Calculated properties

| formula | space group | case | theory | result | measured |
|---|---|---|---|---|---|
| Au2Ta12N11 | P6_3/mmc | - | DFT-r2SCAN | surface energy γ of the lowest-energy face in its most stable termination at the nitrogen-rich limit 0.68 J m-2; work function Φ for the most stable facet and termination at the N-rich limit 4.69 eV | - |
| ThAl2 | I4_1/amd | - | DFT-r2SCAN | root-mean-square Fermi speed ⟨v_F²⟩^(1/2) 4.98 10⁵ m/s; plasma frequency along the a axis 1.63 eV; ω_p,b 1.63 eV; ħω_p,c 1.48 eV | - |
| CaInN | Pmma | neutral v_N | DFT-r2SCAN | total magnetic moment change ΔM upon vacancy formation 0.00 Bohr magnetons | - |
| CaHf(CN2)3 | R3c | - | DFT-HSE06 | total magnetic moment per atom 0.00 μB/atom | - |
| Mo5InB5 | Cmcm | - | DFT-r2SCAN | mass density 8.42 g/cm³; formation energy ΔE_cp relative to the most competing phases 48 meV/atom; cohesive energy 6.02 eV/atom; electronic density of states at the Fermi level N(E_F) 0.33 per eV per atom | - |
| Ca2BeN2 | I4/mmm | - | DFT-HSE06 | calculated VBM–CBM gap 2.00 eV | - |
| Rb2AgPbBiTe4 | P3m1 | - | r2SCAN+rVV10 | bulk modulus K 31 GPa | - |
| TaAsO5 | Ama2 | - | DD-r2SCANH with spin-orbit coupling | energy by which the lowest direct gap exceeds the band gap with the DD-r2SCANH functional 0.02 eV | - |
| Na2CaGeO4 | I-4 | - | DFT-HSE06 | ΔH_f -2.10 eV/atom | - |
| Li2SnTeO6 | R3 | - | DFT-HSE06 | calculated direct band gap 3.92 eV; calculated band gap with SOC 3.81 eV | Li2SnTeO6 (Pnn2): band gap 4.0 eV |
| ThTiO4 | I4_1/a | neutral v_O, in the oxygen-rich limit | DFT-r2SCAN | defect formation energy 6.47 eV | - |
| KBC7 | P6/mmm | - | DFT-r2SCAN | total magnetic moment per atom 0.00 μB/atom | - |
| monoclinic lanthanum disulfide | - | - | r2SCAN+rVV10 | total magnetic moment per atom 0.00 μB/atom | - |
| LiNi16IrO18(11-24) surface | P-31m | - | r2SCAN+U | adsorption energy E_ads of H2O on a surface metal or metalloid cation -0.75 eV; adsorption energy E_ads of CO on a surface metal or metalloid cation -3.35 eV; E_ads(CO) − E_ads(H2O) on a metal or metalloid ion -2.60 eV | - |
| ordered GaSb0.25As0.75 | P3m1 | - | r2SCAN+rVV10 | ΔH_f -0.34 eV/atom | - |
| BiCuBr4(102) surface | P4_122 | slab: large | the study of adsorption in HSE06 (starting from r2SCAN's structures) | E_ads of CO (HSE06) -0.67 eV | - |
| W2Mo7Se5S61(001) surface | P1 | against: water | band alignment (HSE06, as a correction to r2SCAN+rVV10) | energy difference E_C − E(H⁺/H₂) at pH 7 (HSE06, vacuum scale) 0.23 eV; HSE06 driving force for water oxidation at pH 7 0.91 eV; minimum HSE06 band-edge margin of the lowest-energy surface for straddling the water redox potentials at neutral pH 0.23 eV | - |
| LiBa2Y2Os6Si6 | I4/mmm | - | DFT-r2SCAN | calculated VBM–CBM gap 0.00 eV | - |
| Rb3(SH)2(SeH) | P2_1/c | - | r2SCAN+rVV10 | mass density 2.80 g/cm³; formation energy ΔE_cp relative to the most competing phases 16 meV/atom; cohesive energy 2.92 eV/atom | - |
| rocksaline MgWN2(10-10) surface | - | - | r2SCAN+rVV10 | surface energy per unit area 3.08 J m-2 | - |
| lead dioxide | Pbcn | - | r2SCAN, with faces that a learned potential relaxed and DFT didn't | formation energy of a 5 nm nanoparticle from MLIP-relaxed slabs (no DFT relaxation) -0.838 eV/atom | - |
| CsSc4Ir12Be2Ge2 | I4/mmm | - | DFT-r2SCAN | modulus of elasticity in shear 61 GPa; E-modulus 153 GPa | - |
| Hf3TaCd2B6 | P3m1 | - | DFT-r2SCAN | bulk modulus K 169 GPa | - |
| Ra4Hg4As | P-3m1 | - | r2SCAN+D4 | ΔH_f -0.60 eV/atom | - |